Task: estimate the r2SCAN result for Cd4LaZn in Pmma, #51.
Answer: lattice constant a 7.973 Å, lattice constant b 4.501 Å, lattice constant c 7.745 Å, density 7.814 g/cm³, mean distance to the nearest neighbour 2.837 Å and mean distance from Zn to its 9 nearest neighbours 2.879 Å

Q: What does r2SCAN+D3(BJ) give for the point defect Bi_{Se} (site 3 of 5) in Hf2Sn2S3Se5 in P3m1, #156 (1 in 15)?
A: The lattice constant a is 3.732 Å, the lattice constant c is 24.68 Å, the mean distance from the doped site to its 3 nearest neighbours is 3.021 Å and the change in volume per atom is 0.720 %.

Q: What does r2SCAN give for the point defect Si_{Al} (13-fold site) in Rh2CuAl8 in C2/m, #12 (1 in 24)?
A: The lattice constant a is 6.922 Å, the lattice constant b is 13.59 Å, the lattice constant c is 4.699 Å, the mean distance from the doped site to its 13 nearest neighbours is 2.830 Å and the change in volume per atom is -0.433 %.

Task: estimate the r2SCAN result for K2AlF6 in P-3m1, #164.
Answer: lattice constant a 5.590 Å, lattice constant c 4.554 Å, density 2.953 g/cm³, mean distance to the nearest neighbour 2.018 Å and shortest distance between two atoms 1.799 Å

Task: estimate the HSE06 result for the point defect Sn_{Ti} in ilmenite MgTiO3 (1 in 8).
Answer: lattice constant a 5.071 Å, lattice constant c 13.90 Å, mean distance from the doped site to its 6 nearest neighbours 2.058 Å and change in volume per atom 1.399 %

Task: estimate the r2SCAN result for the point defect Ag_{Pd} in Fe3PtPdNi3 in P4mm, #99 (1 in 4).
Answer: lattice constant a 3.661 Å, lattice constant c 7.434 Å, mean distance from the doped site to its 12 nearest neighbours 2.633 Å and change in volume per atom 0.468 %

Q: What does r2SCAN give for the point defect Sc_{Ta} in TaVMo6 in P4/mmm, #123 (1 in 4)?
A: The lattice constant a is 4.451 Å, the lattice constant c is 6.304 Å, the mean distance from the doped site to its 8 nearest neighbours is 2.772 Å and the change in volume per atom is 0.275 %.

Task: estimate the r2SCAN result for Nb substituting for Ti in Mg2TiIr5B2 in P4/mbm (1 in 4).
Answer: lattice constant a 9.488 Å, lattice constant c 2.951 Å, mean distance from the doped site to its 8 nearest neighbours 2.638 Å and change in volume per atom 0.778 %

Q: What does r2SCAN give for Ca3LaZn8 in P3, #143?
A: The lattice constant a is 5.605 Å and the lattice constant c is 8.768 Å.

Task: estimate the r2SCAN+rVV10 result for CrF5 in Pbcm, #57 (remark: doubtful).
Answer: lattice constant a 7.482 Å and lattice constant b 7.499 Å
Experimentally, it has a = 7.829, b = 7.534, c = 5.518 Å (on the paper's own axes).

Task: estimate the r2SCAN result for the point defect Bi_{As} (site 1 of 3) in La2RhCo3As4 in C222, #21 (1 in 12).
Answer: lattice constant a 6.072 Å, lattice constant b 6.069 Å, lattice constant c 9.527 Å, mean distance from the doped site to its 4 nearest neighbours 2.538 Å and change in volume per atom 2.376 %

Q: What does r2SCAN give for ZrTiCu in Cm, #8?
A: The lattice constant a is 4.361 Å, the lattice constant b is 4.350 Å, the lattice constant c is 5.873 Å, the density is 6.505 g/cm³, the mean distance to the nearest neighbour is 2.724 Å and the mean distance from Cu to its 12 nearest neighbours is 2.877 Å.

Task: estimate the r2SCAN result for the point defect Ge_{Si} in V4SiSb2 in C2/c, #15 (1 in 4).
Answer: lattice constant a 10.90 Å, lattice constant b 9.851 Å, lattice constant c 4.674 Å, mean distance from the doped site to its 10 nearest neighbours 2.481 Å and change in volume per atom 0.448 %

Q: What does r2SCAN give for SrAuAs in P-6m2, #187?
A: The lattice constant a is 4.451 Å, the lattice constant c is 4.376 Å, the density is 7.950 g/cm³, the mean distance to the nearest neighbour is 2.838 Å and the shortest distance between two atoms is 2.570 Å.

Task: estimate the r2SCAN result for Hg substituting for Ga in InGa2AlSb4 in P-42m (1 in 8).
Answer: lattice constant a 6.269 Å, lattice constant c 6.265 Å, mean distance from the doped site to its 4 nearest neighbours 2.785 Å and change in volume per atom 0.858 %

Q: What does r2SCAN give for the point defect Pb_{Al} (site 2 of 3) in Ti2CuAl3 in P3m1, #156 (8.33% Pb)?
A: The lattice constant a is 2.884 Å, the lattice constant c is 13.31 Å, the mean distance from the doped site to its 12 nearest neighbours is 2.903 Å and the change in volume per atom is 3.629 %.

Q: What does r2SCAN give for MgPtPdAl in F-43m?
A: The lattice constant a is 6.185 Å, the density is 9.905 g/cm³, the mean distance to the nearest neighbour is 2.678 Å and the shortest distance between two atoms is 2.678 Å.

Task: estimate the HSE06 result for HgZn3S3Te in P3m1, #156.
Answer: lattice constant a 4.049 Å, lattice constant c 13.31 Å, density 5.453 g/cm³, mean distance to the nearest neighbour 2.418 Å and shortest distance between two atoms 2.329 Å

Task: estimate the r2SCAN result for Cd substituting for Bi (8-fold site) in Bi3O4Br in P4/mmm (1 in 12).
Answer: lattice constant a 3.926 Å, lattice constant c 9.313 Å, mean distance from the doped site to its 8 nearest neighbours 2.433 Å and change in volume per atom -1.523 %

Q: What does r2SCAN give for the point defect Bi_{Te} in Au3NbTe4 in P-43m, #215 (1 in 16)?
A: The lattice constant a is 6.283 Å, the mean distance from the doped site to its 4 nearest neighbours is 2.793 Å and the change in volume per atom is 0.147 %.

Task: estimate the r2SCAN result for the point defect Au_{Mn} in MnHg3Se4 in P-43m, #215 (1 in 4).
Answer: lattice constant a 6.106 Å, mean distance from the doped site to its 4 nearest neighbours 2.568 Å and change in volume per atom -0.085 %

Task: estimate the PBEsol result for SnGe3STe3 in Pm.
Answer: lattice constant a 4.283 Å, lattice constant b 8.220 Å, lattice constant c 5.912 Å, density 5.997 g/cm³, mean distance to the nearest neighbour 2.709 Å and β of the conventional cell 91.25 °

Task: estimate the r2SCAN result for WTi2VO8 in Cmmm, #65 (remark: not the ground state).
Answer: lattice constant a 6.523 Å, lattice constant b 6.603 Å and lattice constant c 5.940 Å

Q: What does PBEsol give for CaAgBi in Cmc21?
A: The lattice constant a is 4.809 Å, the lattice constant b is 8.317 Å, the lattice constant c is 7.691 Å, the density is 7.707 g/cm³, the mean distance to the nearest neighbour is 2.957 Å and the mean distance from Ca to its 14 nearest neighbours is 3.457 Å.